Calculated properties

Zr6CN5 [P-3m1, #164], neutral V(Zr) center (site 3 of 3), 36-atom supercell, elemental reference states by MACE-MPA-0 (machine-learned potential) -> E_f 2.96 eV
ordered NiGe0.5Si0.5 [Pmc2_1, #26], (010) face, 5.6 Å thick layer by PBEsol -> average nearest-neighbor distance ⟨d_NN⟩ 2.261 Å, vertical distance between the film's topmost and bottommost nuclei 4.157 Å, min. internuclear distance 2.221 Å
RbTlTe [Pnma, #62], (010) face, 7.7 Å thick layer by PBEsol -> ionization potential (IP) 3.87 eV
ThWB4 [Cmmm, #65], (010) face, 14.4 Å thick layer by r2SCAN -> work function 3.07 eV
Hf2ZrSe6 [C2/m, #12], 2D form, 1 ML by vdW-DF-cx (remark: doubtful: it includes the strain energy of another functional's geometry) -> formation energy from the elements -1.26 eV atom⁻¹
GeBi2S2Te2 [R3m] by LDA -> shear modulus (VRH average) 29.25 GPa, Young's modulus (Voigt–Reuss–Hill average) 72.43 GPa, C11 100.2 GPa, C12 28.18 GPa, C13 30.23 GPa, C33 54.01 GPa
zinc-blende AlAs, (110) face, 6.1 Å thick layer by BLYP -> ionization potential (IP) 5.12 eV; vs measured: AlAs (F-43m): ionisation energy 6 eV
HfSn2GeO8 [Imm2, #44], Bi(Sn) center (site 2 of 2), 16.7% Bi doping by PBE (remark: doubtful) -> total spin magnetic moment of the cell 0.332 μB, largest on-site spin moment 0.068 μB
Pb5S4Te [R-3m], (11-20) surface, 8.6 Å film by r2SCAN -> ionization potential (IP) 4.86 eV
CsCd4P3 [R-3m, #166], (11-20) face, 8.7 Å thick layer by PBE+D3(BJ) -> E_vac − E_CBM 3.06 eV
Ta [Im-3m] by vdW-DF-cx -> bulk modulus B_0 209 GPa; vs measured: bulk modulus 200 GPa
TiTaNbC3 [I4mm], neutral Ti vacancy, 30-atom cell, from the pure elements by r2SCAN -> E_f 5.85 eV